Q: What does rVV10 give for C30H18 [C2/c]?
A: The V/N is 10.0 A^3/atom.
In the lab, it shows a volume of 10.65 Å³/atom (296 K, diffraction).

Task: estimate the SevenNet-l3i5 (machine-learned potential) result for Zr3MnAl3Si2 [P-62m].
Answer: K_0 122 GPa

Task: estimate the MACE-MPA-0 (machine-learned potential) result for Sr4CuAuSb2 [P4/mmm] (on the lattice of Sr4CuAuBi2).
Answer: K_0 25 GPa

Q: What does GAM give for HgMg3S4 [R3m]?
A: The K_0 is 52 GPa.

Task: estimate the PBEsol+DMFT result for Heusler MnCo2Ge ((001)-plane biaxial strain: +1.6%).
Answer: largest long-lived d-shell local moment in the paramagnetic state 3.420 μ_B and max. d-shell μ_inst 3.597 μ_B

Task: estimate the DFT-HSE06 result for B2PAs [I-42d].
Answer: V/N 12.5 A^3/atom

Task: estimate the DFT-PBEsol result for Pd6FeAl2 [Fmmm].
Answer: V/N 14.0 A^3/atom

Q: What does DFT-r2SCAN give for MoN [P63/mmc] (-1.5% biaxial strain in the (11-20) plane)?
A: The N(E) within ~0.2 eV of E_F is 0.352 states/eV per atom and the average in-plane stress (tensile positive) is -12.08 GPa.